Simulation summary

| Formula | Symmetry | System | Functional | Result | experiment |
|---|---|---|---|---|---|
| CuAu-type PtNi | - | - | GGA-PBEsol | energy of formation -0.1 eV/atom | Pt0.5Ni0.5 (alloy, Fm-3m): formation enthalpy = -0.09601 eV/atom (298 K, solid solution, from solid Pt and Ni) |
| ordered CdSe0.5Te0.5 | Cm, #8 | - | Stillinger-Weber (force field) | volume 31 Å³/atom | - |
| cubic TiH2(110) | - | thickness t = 10.8 Å | GGA-PBEsol | work function 3.3 eV | - |
| PbBr2 | P3m1, #156 | two-dimensional (2D) nanosheet, 1 monolayer | LDA | electron affinity 4.6 eV | - |
| FeCrSi2(001) | P2_1, #4 | thickness t = 13.5 Å | MACE-MPA-0 (machine-learned potential) | surface energy 2.6 J/m2 | - |
| InGa2P2As(010) | Imm2, #44 | thickness t = 6.0 Å | GGA-PBEsol | surface energy 0.8 J/m2 | - |
| Ge4Si3 | R3m | neutral Si vacancy (site 2 of 6), 42-atom cell | rev-vdW-DF2 | calculated gap between filled and empty levels 0.000 eV | - |
| Zn2TeS | P-4m2 | - | GGA-PBE | density 4.909 g/cm³; mean distance to the nearest neighbour 2.470 Å; mean distance from Te to its 4 nearest neighbours 2.626 Å; mean distance from S to its 4 nearest neighbours 2.417 Å | - |
| Cd2Zn3S4Se | R3m | - | PET-OMat-S (machine-learned potential) | shear modulus (Hill average) 24.39 GPa; Young's modulus (Hill average) 64.20 GPa; elastic constant C11 89.72 GPa; elastic constant C12 43.76 GPa; elastic constant C13 36.59 GPa; elastic constant C33 112.0 GPa | - |
| Fe4Ni | I4/mmm | (001) surface, 7.1 Å film | revPBE | net moment 2.4 μB/atom | - |
| ordered Mg0.5Zn0.5O | R-3m, #166 | neutral Mg_Zn center, periodic cell with 64 atoms | r²SCAN | calculated widest gap near the Fermi level 3.465 eV; calculated gap between filled and empty levels 3.465 eV | Mg0.5Zn0.5O (alloy, P63mc): band gap = 4.5 eV (film) |
| Al3PAsSb | Cm, #8 | neutral Al_Sb center, periodic cell with 54 atoms | GGA-PBEsol | mean outward shift of the defect site's first shell of neighbours -0.085 Å; largest shift of a host atom 0.419 Å | - |